AlTaO4 (space group I-4m2) (-1% biaxial strain in the (001) plane) was studied in PBE, where its lowest zone-center optical phonon frequency (negative if imaginary) equals 177.6 cm^-1, its direction-averaged optical dielectric constant equals 4.413, its directionally averaged long-wavelength refractive index equals 2.101 and its birefringence Δn (n_e − n_o) equals 0.014.
Within PBEsol, TiNbNO3 (space group P21) is found to have an arithmetic mean of the Voigt and Reuss shear moduli of 110.6 GPa, a VRH Young's modulus of 285.8 GPa, a polycrystalline Poisson's ratio ν (Hill average) of 0.292, a longitudinal wave velocity of the polycrystalline aggregate of 8.234 km s⁻¹ and a transverse elastic wave velocity in the polycrystal of 4.465 km s⁻¹.
In2PAs (space group P3m1) was studied in PBEsol, where its volume equals 26.7 Å³/atom.
magnesium tin nitride (MgSnN2) (space group No. 156) was studied in SevenNet-l3i5 (machine-learned potential), where its K_0 equals 106 GPa.
Within WC, Be4HfTi3Si4 (space group No. 10) is found to have an electronic density of states near the Fermi level (within about 0.4 eV) of 0.273 states/eV per atom.
Within r2SCAN, CaCuOS (space group Pmmm) (remark: doubtful) is found to have an electronic density of states near the Fermi level (within about 0.2 eV) of 0.214 states/eV per atom.
InAuCuSn (space group P3m1) was studied in PBEsol, where its formation energy per atom equals -0.15 eV/atom.
SnSSe (space group No. 156) (P3m1 chemical order, 10% hetero-pairs) was studied in PBE+D3(BJ), where its volume equals 23.9 Å³/atom.
Within PBEsol, TaNbAsP (space group No. 8) (uniaxial strain ε = -1.5% along [010]) is found to have an E_strain of 2.922 meV atom⁻¹ and an applied uniaxial stress (σ > 0 for tension) of -3.726 GPa.
In3GaP2As2 (space group Cm) (+1.6% biaxial strain in the (010) plane, other dimensions held) was studied in MACE-MPA-0 (machine-learned potential), where its E_strain equals 5.905 meV atom⁻¹ and its direction-averaged in-plane stress σ_ip (positive for tension) equals 2.145 GPa.
W2Cr (space group No. 164) was studied in PBEsol, where its formation energy per atom equals 0.46 eV/atom.
Within PBEsol, a sheet of InGaSTe2 (on the lattice of InSbSTe2) (remark: without LO-TO splitting) is found to have a highest Γ-point phonon frequency of 197 cm^-1.
Within PBE, Mn3Sn (space group P63/mmc) (+0.5% biaxial strain in the (0001) plane) is found to have a calculated band-gap energy of 0.00 eV.
Within PBEsol, D022 TaPd3 is found to have a crystallographic density D_x of 13.91 g/cm³, a mean nearest-neighbor separation of 2.739 Å, a cell length a of 3.874 Å, a cell length c of 7.957 Å and an avg. NN distance at the Pd site (12 neighbors) of 2.764 Å. In experiments on it, a = 3.88, c = 7.978 Å (diffraction).
Within r2SCAN, V3Pb (space group No. 194) ((0001) in-plane biaxial strain of -1%) is found to have a relative change in the (0001) interplanar spacing of 0.740 %.
Within HSE06, SrTiO3 (space group R3m) is found to have a calculated band-gap energy of 3.59 eV. Experimentally, SrTiO3 (perovskite) has a band gap of 3.2 eV (n-type anode, band-gap light photon energy).